First-principles data

[HSE06] UFeS3 (space group Cmcm) (remark: doubtful): calculated band gap E_g = 0.75 eV
[HSE06+D3(BJ)] cyclododecasulfur (S): calculated band gap E_g = 3.21 eV [measured: S (Fddd): band gap = 2.65 eV (298 K)]
[DSH] C10H8ClP3 (space group P-1): calculated band gap E_g = 3.83 eV
[r2SCAN] GaB2NAs2 (space group P3m1): elastic stiffness coefficient c33 = 359.1 GPa, elastic stiffness coefficient c44 = 96.58 GPa, Poisson's ratio (Voigt–Reuss–Hill average) = 0.178, polycrystalline longitudinal sound velocity = 7.512 km/s, polycrystalline shear wave velocity = 4.700 km/s, Debye characteristic temperature from elastic data = 653.9 K
[MVS] C10H24Cu2N4O8 (space group P-1), under an applied pressure of 2 GPa (remark: not the ground state; doubtful): CBM effective mass = 2.93 m₀
[r2SCAN+D3(BJ)] Al6TeSe2S3 (space group P3m1): direction-averaged hole mass m_h (harmonic mean) = 0.307 m₀, median photon energy of the optical transitions = 5.684 eV
[BLYP] V4CrTe4 (space group I4/m) (remark: doubtful: it includes the strain energy of another functional's geometry): ΔH_f = -0.20 eV atom⁻¹
[MACE-MPA-0 (machine-learned potential)] ErZrCo2 (space group P4/mmm): incompressibility = 108 GPa
[HSE06] Bi3O4Cl (space group P4/mmm), in the Bi3O4Br lattice: calculated smallest direct gap = 2.683 eV
[HSE12] Mn2CoGe (space group P4/mmm), (001)-plane biaxial strain: +3%, cell clamped out of plane (remark: doubtful: it relaxed to a cell whose proportions differ from the given one's by over 8%): mean density of states in a window of roughly ±0.2 eV centred on E_F = 0.192 states/eV per atom, DOS spin polarization near E_F = 22.44 %, maximum site-projected spin moment = 4.396 Bohr magnetons, energy relative to the unstrained structure = 16.43 meV per atom, mean in-plane stress σ_∥ (positive = tensile) = 5.379 GPa
[r2SCAN] CsRbNa2Cd2O4 (space group C2), (001) biaxial strain, ε = +2.4%: maximum distance from Cd to its first-shell neighbors = 2.257 Å, strain perpendicular to the (001) plane = -2.101 %
[LDA] Os2Fe4GaSn (space group Amm2), (010) biaxial strain, ε = -2.4%: mean density of states in a window of roughly ±0.2 eV centred on E_F = 1.156 states/eV per atom, DOS spin polarization near E_F = -29.71 %, maximum site-projected spin moment = 1.918 Bohr magnetons
[vdW-DF3-opt2] Au6ZnGa (space group Cmmm): mean density of states in a window of roughly ±0.4 eV centred on E_F = 0.282 states/eV per atom
[r2SCAN] CaCu4Sb12 (space group Im-3): calculated band gap E_g = 0.00 eV
[PBEsol+DMFT] CaIrCoSi2 (space group F222), chemically ordered, I-4m2: largest long-lived d-shell local moment in the paramagnetic state = 0.057 Bohr magnetons, max. d-shell μ_inst = 1.355 Bohr magnetons, mass enhancement m*/m = 1.125
[PBEsol] FeRh4In5 (space group P4/mmm): mean density of states in a window of roughly ±0.2 eV centred on E_F = 0.647 states/eV per atom, DOS spin polarization near E_F = -37.19 %, maximum site-projected spin moment = 2.149 Bohr magnetons
[r2SCAN] Co2Ni2AgAl5 (space group P2/m): average nearest-neighbor distance at the 14-coordinate Ag site = 2.775 Å
[PBEsol] Au6Al (space group R-3), under an applied pressure of 5 GPa: reflectance at 589 nm = 76.14 %, optical constant k at λ = 589 nm = 3.454, refractive index at 193 nm = 1.542, optical constant k at λ = 193 nm = 1.625
[LDA] hcp Ru (space group P63/mmc), -0.8% biaxial strain in the (0001) plane: atomic volume = 12.9 Å3/atom [measured: unstrained Ru (P63/mmc): volume = 13.57 Å³/atom (diffraction)]
[SOGGA11] Ag5Zn3 (space group P4/mmm): atomic volume = 17.5 Å3/atom
[LDA (VWN)] CrCoPt6 (space group P4mm): mean density of states in a window of roughly ±0.4 eV centred on E_F = 1.342 states/eV per atom, maximum site-projected spin moment = 2.425 Bohr magnetons
[MACE-MPA-0 (machine-learned potential)] Mn2CuNiSe4 (space group P-42m): atomic volume = 22.0 Å3/atom
[r2SCAN] MnRh2S4 (space group Fd-3m): polycrystalline longitudinal sound velocity = 5.605 km/s, polycrystalline shear wave velocity = 2.901 km/s, Debye characteristic temperature from elastic data = 369.4 K
[PBEsol] Mg2CrTaN4 (space group P2/m), uniaxially strained by -1.5% along [100]: calculated band gap E_g = 0.00 eV
[r2SCAN] 2H-BaNiO3 (space group P6_3/mmc), (0001) biaxial strain, ε = -1%: direction-averaged hole mass m_h (harmonic mean) = 1.926 m₀, energy relative to the unstrained structure = 2.268 meV per atom, mean in-plane stress σ_∥ (positive = tensile) = -2.408 GPa
[SevenNet-l3i5 (machine-learned potential)] Fe4Pd3Ni (space group I4/mmm): atomic volume = 13.4 Å3/atom
[r2SCAN] MnGa2Al6 (space group P-62m), uniaxially strained by +1% along [0001]: a-axis lattice constant = 7.100 Å, c lattice constant = 3.191 Å, volumetric mass density = 4.247 g/cm³, ⟨d_NN⟩ = 2.528 Å, d_min(Ga–first shell) = 2.662 Å, maximum distance from Ga to its first-shell neighbors = 2.783 Å
[PBEsol] Mo3Co3Pt2 (space group Pmm2): a-axis lattice constant = 4.736 Å, lattice constant b = 4.831 Å, c lattice constant = 4.774 Å, volumetric mass density = 12.99 g/cm³, ⟨d_NN⟩ = 2.440 Å
[HSE06] Ni3Sn4 (space group C2/m), uniaxial [100] strain of -3.6%, laterally clamped (remark: doubtful: the average over energy may be far from the value at the Fermi level itself, and can even change the other way): mean density of states in a window of roughly ±0.2 eV centred on E_F = 0.305 states/eV per atom
[r2SCAN] BaPbCu2Se2F2 (space group P4mm) (remark: doubtful: it includes the strain energy of another functional's geometry): ΔH_f = -1.71 eV atom⁻¹
[LDA] Mg2Ir3Ga (space group R-3m): calculated band gap E_g = 0.00 eV
[PET-OMAD-S (machine-learned potential)] SrCuSn (space group P6_3/mmc): lowest optical-branch frequency at the BZ center (negative for an imaginary mode) = 53.81 cm-1